Calculated properties

Q: What does MACE-MPA-0 (machine-learned potential) give for Ca3HfGeO7 (I4mm)?
A: The lowest q = 0 optical phonon frequency ν_opt (minus sign if imaginary) is -99.93 1/cm.

Q: What does BEEF-vdW give for U2Fe3Ge (P63/mmc) (remark: doubtful: it includes the strain energy of another functional's geometry)?
A: The enthalpy of formation is -0.21 eV/atom.

Task: estimate the DFT (r2SCAN) result for TiRuAl (Amm2).
Answer: a 7.997 angstrom, lattice parameter b 5.223 angstrom, unit-cell parameter c 8.818 angstrom, density 6.345 g/cm^3 and mean NN distance 2.583 angstrom

Task: estimate the PBEsol+D3(BJ) result for Ba2Mg2SiGe (Pmc2_1) (remark: doubtful: it includes the strain energy of another functional's geometry).
Answer: enthalpy of formation -0.56 eV/atom

Q: What does DFT (r2SCAN) give for Al6Sn5 (R-3c)?
A: The θD from elastic constants is 320.3 K.

Task: estimate the RPA@r²SCAN result for MgHf3N4 (Pm-3m).
Answer: enthalpy of formation -1.71 eV/atom

Task: estimate the SevenNet-l3i5 (machine-learned potential) result for SrLaO4 (C2/m) (C2/m order with 54% unlike pairs).
Answer: ΔE vs. Cm order -13.20 meV atom⁻¹

Q: What does MACE-MPA-0 (machine-learned potential) give for NiNb (Pm-3m)?
A: The enthalpy of formation is -0.03 eV/atom.
Measurements on Nb6.5Ni6.5 (alloy, R-3m) find a formation enthalpy of -293.8 kJ/mol (calorimetry).

Task: estimate the MACE-MPA-0 (machine-learned potential) result for Ti4Au3 (I4/mmm).
Answer: Voigt–Reuss–Hill shear modulus 58.54 GPa, Hill-averaged Young's modulus 154.9 GPa, elastic stiffness c11 187.0 GPa, elastic stiffness c12 127.5 GPa, elastic stiffness c13 125.5 GPa and elastic stiffness c33 179.5 GPa

Task: estimate the vdW-DF3-opt1 result for NbMoRuNi (F-43m).
Answer: average volume per atom 14.3 A^3/atom

Task: estimate the Stillinger-Weber (force field) result for Cd2Hg2SSe3 (P3m1).
Answer: lowest q = 0 optical phonon frequency ν_opt (minus sign if imaginary) 37.38 1/cm

Task: estimate the DFT (r2SCAN) result for Pr2Fe2O3Se2 (I4/mmm).
Answer: average volume per atom 16.8 A^3/atom